Calculated properties

compound & space group & system & method & volume [Å³ per atom] & observed \\
\hline
Ba$_{2}$PtCu & R3m, no. 160 & -1.5% (0001) biaxial strain & HISS & 37.1 & - \\
hexagonal Ge$_{2}$Bi$_{2}$Te$_{5}$ & P$\bar{3}$m1, no. 164 & -1.6% (0001) biaxial strain & rev-vdW-DF2 & 30.7 & - \\
trigonal BaSi$_{2}$ & - & - & vdW-DF-C09 & 25.1 & volume = 25.20 Å³/atom (diffraction) \\
Bi2Te3-type In$_{2}$Te$_{3}$ & - & - & HSE06+D3(BJ) & 28.9 & In2Te3 (F-43m): volume = 35.18 Å³/atom (diffraction) \\
CaMgTi$_{4}$O$_{10}$ & Amm2, no. 38 & +0.5% strain applied along the [001] axis & r²SCAN+D3(BJ) & 13.8 & - \\
rhombohedral Sc4HgP4Te & R3m & - & DFT (PBEsol) & 19.8 & - \\
TiPdAu & I4mm, no. 107 & - & DFT (PBEsol) & 15.7 & - \\
PdIn & Pm-3m & -3% biaxial strain in the (111) plane & r2SCAN meta-GGA & 17.1 & - \\
Ta2Pd4Ag3 & C2/m & - & DFT (PBEsol) & 15.5 & - \\
Ti$_{2}$Co$_{5}$NiAl$_{4}$ & I4/mmm, no. 139 & - & HSE06 hybrid DFT & 11.8 & - \\
LuCuAl$_{4}$Ge$_{2}$ & R$\bar{3}$m, no. 166 & - & PET-OMat-S (machine-learned potential) & 18.7 & - \\
In$_{2}$Ga$_{2}$GeO$_{8}$ & C2/m, no. 12 & - & DFT (PBEsol) & 12.5 & - \\